Measurements on CdSiO3 (P21/c) find a volume of 12.62 Å³/atom (293 K, diffraction).
Q: What does DFT-PBEsol give for cadmium metasilicate (CdSiO$_{3}$) in R$\bar{3}$, no. 148?
A: The average volume per atom is 10.4 Å³/atom.